PET-OMAD-S (machine-learned potential) gives BaBC7 in Amm2 a volume of 12.9 Å³ per atom. r2SCAN predicts that SrCeO₃ in P3m1, trigonal (-3% biaxial strain in (0001), no Poisson relaxation) (remark: doubtful) has a hole mass (harmonic mean over directions) of 3.783 m_e. LDA gives ScSbSeTe₂ in R3m, rhombohedral a bulk modulus of 46 GPa. r2SCAN gives Sr2HfTiO6 in P4/mmm (+1% uniaxial strain along [100]) a volume of 13.0 Å³ per atom. LDA gives SnMoS₂Se₂ in P6̄m2, hexagonal (+1% (0001) biaxial strain) a volume of 20.3 Å³ per atom. PBEsol predicts that CdZnO₂ in P3m1, trigonal has a density of 6.306 g/cm³, a mean distance to the nearest neighbour of 2.027 Å, a lattice constant a of 3.372 Å, a lattice constant c of 16.83 Å and a mean distance from the Cd site to its 4 nearest neighbours of 2.160 Å. PBE predicts that Ce₃HfO₈ in P4/mmm, tetragonal (under an applied pressure of 3 GPa) has a change in volume of -1.507 %. As measured, unstrained SnSe (orthorhombic layered, Pnma) has a smallest direct gap of 1.06 eV (single crystal, 300 K, spectroscopic ellipsometry). GW (G0W0@PBE) predicts that orthorhombic SnSe in Pnma, orthorhombic (uniaxial ε_[010] = +2.25%, ε⊥ = 0) has a theoretical smallest direct gap of 1.087 eV. r2SCAN gives Cs₂PbMgBr₆ in P4/mmm, tetragonal a mean electron mass of 0.23 electron masses. GLLB-SC predicts that Sc2AlN3 in P-3m1 (-1.2% uniaxial strain along [0001]) has a hole mass (harmonic mean over directions) of 0.414 m_e. Measurements on unstrained K2CdSe2O6 (R-3m) find a volume of 16.14 Å³/atom (298 K, diffraction). PBEsol predicts that K₂CdSe₂O₆ in R3̄m, rhombohedral (-0.5% (0001) biaxial strain) has a volume of 16.1 Å³ per atom. PBE predicts that Co₃Ni₅B₄ in Amm2, orthorhombic (-1% (001) biaxial strain) has a volume of 8.6 Å³ per atom. PET-OMat-S+D3(BJ) (machine-learned potential) predicts that InGa₄AlSb₆ in R3, rhombohedral (remark: without LO-TO splitting) has a top optical phonon of 310 cm⁻¹. SCAN gives Ti₂GeO in Cmmm, orthorhombic a theoretical band gap of 0.00 eV. PBE+rVV10L predicts that Mn₆IrCoN₂ in Fm3̄m, cubic has a theoretical band gap of 0.00 eV. MACE-MPA-0+D3(BJ) (machine-learned potential) gives In8PAs7 in I-42m (at 0.5 GPa) a volume of 28.1 Å³ per atom. PBE predicts that TaNb₅C₂N₄ in C2/m, monoclinic (-0.8% (010) biaxial strain) has a volume of 10.9 Å³ per atom. r2SCAN predicts that Ir₄CdAlB₄ in C2/m, monoclinic has a density of states within about 0.2 eV of the Fermi level of 0.222 states/eV per atom. When BaMgC2O6 (R-3m) is measured, the formation enthalpy is -2351 kJ/mol (powder, 298.15 K, temperature dependence of the solubility product). WC gives norsethite BaMgC₂O₆ in R3̄m, rhombohedral (remark: doubtful: it includes the strain energy of another functional's geometry) an energy of formation of -2.21 eV per atom. GW (G0W0@PBE) predicts that AlB₅N₆ in P3m1, trigonal (ε_[11̄00] = +2%, uniaxial) has a theoretical smallest direct gap of 6.338 eV. revTPSS predicts that SrPbAsI in Pmm2, orthorhombic (remark: doubtful: it includes the strain energy of another functional's geometry) has an energy of formation of -0.66 eV per atom. PBEsol gives KBiRu₂O₆ in Imm2, orthorhombic (ε_[001] = -4.5%, uniaxial) a density of states within about 0.2 eV of the Fermi level of 0.568 states/eV per atom, a spin polarisation near the Fermi level of -10.37 %, a largest spin moment on one atom of 1.079 μB, an energy relative to the unstrained cell of 11.45 meV/atom and a uniaxial stress, positive in tension of -6.644 GPa. LAK predicts that BeGeF₄ in Pnma, orthorhombic has a mean electron mass of 0.98 electron masses. PBE gives InBPSb in R3m a density of 5.173 g/cm³, a mean distance to the nearest neighbour of 2.209 Å, a lattice constant a of 3.952 Å, a lattice constant c of 19.82 Å and a mean distance from the B site to its 4 nearest neighbours of 2.290 Å.